Computed values

According to AM05, Ga4AlBN6 (R3) (at 8 GPa) has a cell volume per atom of 9.8 Å3/atom. According to DFT-PBEsol, TiAg2 (P4/nmm) has a lowest optical-branch frequency at the BZ center (negative for an imaginary mode) of 71.02 cm^-1. According to DFT-HSE06, TaNbCuAl3 (R3m) (+2% uniaxial strain along [1-100]) has a cell volume per atom of 15.1 Å3/atom. At the vdW-DF-cx level, TaAuAl (P-62m) shows a mean density of states in a window of roughly ±0.2 eV centred on E_F of 0.666 states/eV per atom. According to DFT-PBEsol, Sn2Se (P6_3/mmc) has a cell volume per atom of 25.6 Å3/atom. According to r2SCAN+D4, MgCu2SiS4 (Pmn21) (+1% biaxial strain in the (001) plane) has a calculated direct band gap of 2.149 eV. As measured, unstrained MgCu2SiS4 (Pmn21) has a band gap of 3.2 eV (powder, UV/Vis/NIR diffuse reflectance). At the r2SCAN+D4 level, Fr6O2IBr (P-6m2) (remark: doubtful: it includes the strain energy of another functional's geometry) shows an E_f of -1.50 eV/atom. According to PET-OMat-S (machine-learned potential), TiRhAl5 (P4/mmm) (remark: without LO-TO splitting) has a highest optical phonon frequency at Γ of 358 cm^-1. According to DFT (LDA), Cs2RuBr2Cl4 (I4/mmm) has a mean density of states in a window of roughly ±0.4 eV centred on E_F of 0.496 states/eV per atom, a spin polarization near E_F of -78.14 % and a maximum local spin moment of 1.398 Bohr magnetons. According to optB88-vdW, LiAuH2 (R-3m) (-3% uniaxial strain along [0001]) has a calculated direct band gap of 0.896 eV. According to DFT-PBEsol, B3N2P (C222) has a lowest optical-branch frequency at the BZ center (negative for an imaginary mode) of 359.3 cm^-1. At the rigid-ion Morse (force field) level, Mg5ZnO6 (P-3m1) (+2.25% biaxial strain in the (0001) plane) shows a strain energy per atom of 9.923 meV per atom and a half-trace of the in-plane stress tensor (compression negative) of 7.205 GPa. According to DFT-r2SCAN, Ga2AlAs3 (C222) has a cell volume per atom of 22.8 Å3/atom. At the PET-OMat-S+D3(BJ) (machine-learned potential) level, S (P3221) (+0.75% uniaxial strain along [0001]) (remark: without LO-TO splitting) shows a highest optical phonon frequency at Γ of 490 cm^-1. As measured, unstrained S (Fddd) has a highest zone-centre phonon of 476.8 cm⁻¹ (vibrational spectroscopy below 20 K). At the r2SCAN+D3(BJ)-ATM level, double perovskite Sr2AlTaO6 (Fm-3m) (remark: without LO-TO splitting) shows a highest optical phonon frequency at Γ of 876 cm^-1. At the r2SCAN+D3(BJ)-ATM+SOC level, BaMg3La2 (P4/mmm) (-4.5% uniaxial strain along [110]) shows a mean density of states in a window of roughly ±0.2 eV centred on E_F of 0.888 states/eV per atom, a strain energy per atom of 9.803 meV per atom and an applied uniaxial stress (σ > 0 for tension) of -2.050 GPa. According to AM05, KVCl6 (F-43m) has a calculated direct band gap of 0.882 eV. According to MVS, ZnS2C2O6F6 (R-3) has a calculated band-gap energy of 7.09 eV. At the DFT-HSE06 level, BaZnGa2Al (I-4m2) (+2% uniaxial strain along [001]) (remark: without LO-TO splitting) shows a highest optical phonon frequency at Γ of 245 cm^-1. According to r2SCAN+D3(BJ), NbTiS3Te (P3m1) has an elastic constant C33 of 53.20 GPa, an elastic constant C44 of 10.26 GPa and a ν_VRH of 0.297. According to SCAN, cubic Mg2Si has a calculated direct band gap of 2.486 eV. In experiments on it, the smallest direct gap is 2.17 eV. According to DFT-r2SCAN, ordered PtS0.5Se1.5 (P-3m1) (remark: doubtful: it includes the strain energy of another functional's geometry) has an E_f of -0.45 eV/atom. According to PET-OMAD-S (machine-learned potential), PdCuS2 (Pmna) has a modulus of rigidity (Hill average) of 13.23 GPa, a VRH-averaged elastic modulus E of 37.75 GPa, a ν_VRH of 0.427, a longitudinal acoustic velocity (polycrystalline average) of 4.356 km/s, a transverse sound velocity v_t of the polycrystalline aggregate of 1.554 km/s and a Debye temperature (elastic) of 201.6 K. According to DFT-HSE06, ZrTiGe2Si2 (C2/m) has a mean density of states in a window of roughly ±0.2 eV centred on E_F of 0.378 states/eV per atom.